Computed values

GW (G₀W₀@r²SCAN) run on cobalt thiocyanate [C2/m] finished: calculated minimum direct band gap = 1.09 eV, calculated fundamental gap including spin–orbit effects = 1.06 eV, quasiparticle renormalization factor Z at the VBM = 0.70, Z factor at the conduction band edge = 0.67 [experiment: band gap = 3.2 eV (powder, diffuse reflectance)]
HSE run on Cs2MoSe4 [Pnma] finished: calculated minimum direct band gap = 1.85 eV, calculated fundamental gap including spin–orbit effects = 1.82 eV
HSE run on Mg2PdO4 [Cmmm] finished: calculated minimum direct band gap = 3.41 eV, calculated fundamental gap including spin–orbit effects = 3.41 eV
HSE run on Na2HgS2 [Pbca] finished: calculated minimum direct band gap = 3.34 eV, calculated fundamental gap including spin–orbit effects = 3.30 eV, calculated minimum vertical band gap in the presence of SOC = 3.35 eV
HSE run on K4SrP2S8 [Ibam] finished: calculated minimum direct band gap = 4.09 eV, calculated fundamental gap including spin–orbit effects = 4.04 eV
HSE run on K4Re2OCl10 [I4/mmm] finished: calculated minimum direct band gap = 2.67 eV
HSE run on gold(I) sulfide [P4/nmm] finished: calculated minimum direct band gap = 1.06 eV, calculated fundamental gap including spin–orbit effects = 0.00 eV
r²SCAN+rVV10 run on CsTl2CaCl5 [Immm] finished: calculated minimum direct band gap = 4.37 eV, calculated fundamental gap including spin–orbit effects = 4.01 eV